First-principles data

Task: estimate the hybrid DFT (HSE06) result for Na2HF [P4/mmm, #123].
Answer: calculated band gap Eg 4.85 eV

Q: What does HSE06+D3(BJ) give for C2H5N7O4 [P2_1/c, #14] (P = 1.5 GPa)?
A: The calculated band gap Eg is 3.39 eV.

Q: What does DFT (PBEsol) give for Zr2Al3Ni [R-3m]?
A: The calculated band gap Eg is 0.00 eV.

Task: estimate the hybrid DFT (HSE06) result for Ga5Ni2Pt2Ru [P4mm, #99].
Answer: calculated band gap Eg 0.00 eV

Q: What does DFT (r2SCAN) give for ScRh4In3 [R-3m]?
A: The calculated band gap Eg is 0.00 eV.

Q: What does hybrid DFT (HSE06) give for Pt2InYO7 [Imma, #74]?
A: The calculated band gap Eg is 3.56 eV.

Q: What does hybrid DFT (HSE06) give for PtNb2 [I4/mcm, #140]?
A: The calculated band gap Eg is 0.00 eV.
Experiment gives PtNb2 (P42/mnm) a band gap of 0 eV (a metal, no gap).

Task: estimate the DFT (r2SCAN) result for Ge2SeTe [Pmn2_1, #31].
Answer: calculated band gap Eg 0.54 eV

Q: What does OFR2 give for Cu2NbTi3 [P4/mmm, #123] (+1.2% (100) biaxial strain)?
A: The calculated band gap Eg is 0.00 eV.

Q: What does HSE12s give for NiHf2Si2 [C2/m, #12] (-1.2% (001) biaxial strain)?
A: The calculated band gap Eg is 0.00 eV.

Q: What does DFT (r2SCAN) give for AlLuH6 [R-3m, #166]?
A: The calculated band gap Eg is 2.47 eV.

Q: What does DFT (LDA) give for rhombohedral BN (P = 3 GPa)?
A: The calculated band gap Eg is 3.83 eV.
As measured, BN (3-layer polytype, R3m) at ambient pressure has an optical gap of 5.95 eV (8 K, micro-photoluminescence).

Task: estimate the DFT (r2SCAN) result for ZnS [P6_3mc, #186] (+2% (0001) biaxial strain).
Answer: calculated band gap Eg 2.49 eV
Experiment gives unstrained ZnS (phase not stated) a band gap of 3.8 eV (direct).

Task: estimate the r2SCAN+rVV10 result for X2-Sc2SiO5 (+1.5% (001) biaxial strain, out-of-plane dimension fixed).
Answer: calculated band gap Eg 4.90 eV

Q: What does DFT (PBEsol) give for Ag2MgTeSe4 [Cmmm, #65]?
A: The calculated band gap Eg is 0.00 eV.

Q: What does DFT (r2SCAN) give for CoLaO3 [R-3c, #167] (-1% (0001) biaxial strain)?
A: The calculated band gap Eg is 0.43 eV.
When unstrained CoLaO3 (perovskite, R-3c) is measured, the band gap is 0.5 eV (low-spin state, t2g to eg gap).

Q: What does DD-RSH-CAM give for AlLiO2 [P6_3/mmc, #194]?
A: The calculated band gap Eg is 7.65 eV.

Task: estimate the DFT (r2SCAN) result for In2Al3N5 [C2/m] (-1% biaxial strain in the (001) plane).
Answer: calculated band gap Eg 2.64 eV

Q: What does PBEsol+DMFT give for FeAl5V2 [Cmmm, #65]?
A: The calculated band gap Eg is 0.00 eV.

Q: What does hybrid DFT (HSE06) give for GaIn4P5 [R-3m, #166]?
A: The calculated band gap Eg is 0.00 eV.
As measured, Ga0.2In0.8P (alloy, F-43m) has a band gap of 1.54 eV (single crystal, 300 K, direct, absorption).

Q: What does DFT (r2SCAN) give for InScS2 [P6_3/mmc, #194] (+0.5% (10-10) biaxial strain)?
A: The calculated band gap Eg is 0.70 eV.

Q: What does WC give for VBe12 [I4/mmm, #139]?
A: The calculated band gap Eg is 0.00 eV.
Experimentally, it has a band gap of 0 eV (a metal, no gap).

Task: estimate the evGW@r2SCAN result for Ga3In2P4As [Cm, #8] (P = 4 GPa) (remark: doubtful: the k-points may have missed a band edge, or a crossing of bands).
Answer: calculated band gap Eg 2.07 eV

Q: What does hybrid DFT (HSE06) give for Mg7Se5Te2 [R3m, #160] (under uniaxial strain of +2% in the [11-20] direction, other dimensions fixed)?
A: The calculated band gap Eg is 2.37 eV.